monoclinic ordered Sn0.5Ge0.5Se0.75Te0.25 [Pm, #6] by HSE → calculated Eg 0.76 eV
monoclinic calcium pyroniobate (Ca2Nb2O7) [C2/m, #12] by r²SCAN (remark: doubtful) → hole effective mass (harmonic mean over directions) 1.913 m₀
orthorhombic CsMg2Zn2As3 [Pmmm, #47] by r²SCAN → atomic volume 25.0 Å³/atom
hexagonal CaCdOS [P63mc, #186] by DD-RSH-CAM → calculated lowest direct bandgap 3.608 eV
trigonal Ga2AlPAs2 [P3m1, #156] by HSE → calculated Eg 1.95 eV
tetragonal AgCuZnSnSe4 [I-4, #82] by r²SCANh → calculated Eg 0.67 eV [lab value: AgCuZnSnSe4 (alloy, I-4): band gap = 1.12 eV (film)]
In4AlSb5 [I-4m2] by r²SCAN → electron band mass 0.03 m₀
rhombohedral GeSbSe3 [R-3, #148] by BEEF-vdW → calculated Eg 0.41 eV
pyrite-type GeN2, +0.5% (001) biaxial strain by SevenNet-l3i5+D3(BJ) (machine-learned potential) → atomic volume 8.8 Å³/atom
rhombohedral GST124 (GeSb2Te4) [R3m, #160], ε_[11-20] = +3%, uniaxial by LDA → E_strain 4.922 meV/atom, uniaxial stress (tension positive) 1.725 GPa
Cd6TiO8 [Fm-3m] by PBEsol+U → atomic volume 13.3 Å³/atom
orthorhombic Sc3GaO [Pmmm, #47] by WC → density of states within about 0.2 eV of the Fermi energy 0.538 states/eV per atom